DFT results

PBEsol predicts that rhombohedral Ba1 Cd1 F4 (R-3m) (remark: without LO-TO splitting) has a maximum zone-center phonon frequency (no LO-TO splitting) of 335 cm^-1. PBE gives trigonal Hg1 Se4 Zn3 (P3m1) (remark: without LO-TO splitting) a maximum zone-center phonon frequency (no LO-TO splitting) of 220 cm^-1. r2SCAN gives orthorhombic Hf1 O8 Si3 (C222) (remark: without LO-TO splitting) a maximum zone-center phonon frequency (no LO-TO splitting) of 952 cm^-1. MACE-MPA-0 (machine-learned potential) predicts that tetragonal Ba1 O6 Pb2 Sr1 (P4/mmm) (remark: without LO-TO splitting) has a maximum zone-center phonon frequency (no LO-TO splitting) of 615 cm^-1. PBEsol predicts that trigonal Cd1 Mg1 Te2 (P3m1) (at 4 GPa) (remark: without LO-TO splitting) has a maximum zone-center phonon frequency (no LO-TO splitting) of 278 cm^-1. PET-OMat-S+D3(BJ) (machine-learned potential) predicts that cubic perovskite lead titanium oxide (remark: without LO-TO splitting) has a maximum zone-center phonon frequency (no LO-TO splitting) of 480 cm^-1. In the lab, PbTiO3 (tetragonal, P4mm) shows a highest zone-centre phonon of 794 cm⁻¹ (single crystal, A1(LO3) mode, Raman). PBEsol predicts that trigonal Al2 As2 Ga1 P1 (P3m1) (-1% biaxial strain in the (0001) plane) (remark: without LO-TO splitting) has a maximum zone-center phonon frequency (no LO-TO splitting) of 420 cm^-1. GFN1-xTB (tight binding) gives nantokite (cuprous chloride) (remark: without LO-TO splitting) a maximum zone-center phonon frequency (no LO-TO splitting) of 218 cm^-1. Experimentally, it has a highest zone-centre phonon of 166 cm⁻¹ (4.2 K, inelastic neutron scattering). GFN1-xTB (tight binding) predicts that cubic Be4 S1 Se3 (P-43m) (-2% biaxial strain in the (111) plane) (remark: without LO-TO splitting) has a maximum zone-center phonon frequency (no LO-TO splitting) of 664 cm^-1. PBEsol predicts that trigonal Au1 Cl3 Li2 (P-3m1) (remark: without LO-TO splitting) has a maximum zone-center phonon frequency (no LO-TO splitting) of 374 cm^-1. PET-OMat-S (machine-learned potential) predicts that cubic Fe1 Pt1 (Pm-3m) (remark: not the ground state; without LO-TO splitting) has a maximum zone-center phonon frequency (no LO-TO splitting) of 175 cm^-1. PBE gives CdS (P63mc) (on the lattice of CdSe) (remark: without LO-TO splitting) a maximum zone-center phonon frequency (no LO-TO splitting) of 231 cm^-1. In experiments on CdS (F-43m), the highest zone-centre phonon is 246 cm⁻¹ (film, 4.1 nm, 100 K, in situ resonant Raman). SevenNet-l3i5 (machine-learned potential) gives rhombohedral Cd1 Se2 Zn1 (R3m) (+1.5% biaxial strain in the (0001) plane) (remark: without LO-TO splitting) a maximum zone-center phonon frequency (no LO-TO splitting) of 194 cm^-1. r2SCAN gives NbMo (Cmmm) (+1.5% biaxial strain in the (100) plane) (remark: without LO-TO splitting) a maximum zone-center phonon frequency (no LO-TO splitting) of 233 cm^-1. PBEsol predicts that SnSi3O8 (Fmm2) (remark: without LO-TO splitting) has a maximum zone-center phonon frequency (no LO-TO splitting) of 1190 cm^-1. GFN1-xTB (tight binding) predicts that orthorhombic Nb1 Re1 Se8 W2 (Pmm2) (remark: doubtful: it relaxed to a cell whose proportions differ from the given one's by over 8%; without LO-TO splitting) has a maximum zone-center phonon frequency (no LO-TO splitting) of 308 cm^-1. PET-MAD-S 1.6 (machine-learned potential) gives orthorhombic C1 Ge4 (Imma) (remark: without LO-TO splitting) a maximum zone-center phonon frequency (no LO-TO splitting) of 636 cm^-1. Tersoff (force field) gives β-gallium(III) nitride (+1.2% biaxial strain in the (110) plane) (remark: without LO-TO splitting) a maximum zone-center phonon frequency (no LO-TO splitting) of 774 cm^-1. In experiments on unstrained GaN (F-43m), the highest zone-centre phonon is 552 cm⁻¹. PBEsol predicts that trigonal Ga1 Lu1 O3 (P3m1) (-3.6% biaxial strain in the (0001) plane) (remark: without LO-TO splitting) has a maximum zone-center phonon frequency (no LO-TO splitting) of 715 cm^-1. PBEsol predicts that monoclinic Ge1 S2 Sn1 (Pm) (remark: without LO-TO splitting) has a maximum zone-center phonon frequency (no LO-TO splitting) of 268 cm^-1. PBE predicts that brookite (titania) (-1.5% biaxial strain in the (100) plane) (remark: without LO-TO splitting) has a maximum zone-center phonon frequency (no LO-TO splitting) of 844 cm^-1. When unstrained TiO2 (rutile, P42/mnm) is measured, the highest zone-centre phonon is 826 cm⁻¹ (single crystal, B2g mode). r2SCAN predicts that hexagonal diamond silicon (-1.5% biaxial strain in the (0001) plane) (remark: without LO-TO splitting) has a maximum zone-center phonon frequency (no LO-TO splitting) of 528 cm^-1. Experimentally, unstrained Si (4-layer polytype, P63/mmc) has a highest zone-centre phonon of 516 cm⁻¹ (powder, Raman at room temperature). SevenNet-l3i5 (machine-learned potential) gives MgCdS2O8 (Amm2) (remark: without LO-TO splitting) a maximum zone-center phonon frequency (no LO-TO splitting) of 1151 cm^-1. MACE-MPA-0+D3(BJ) (machine-learned potential) predicts that CaMgPCl (R3m) (remark: without LO-TO splitting) has a maximum zone-center phonon frequency (no LO-TO splitting) of 331 cm^-1.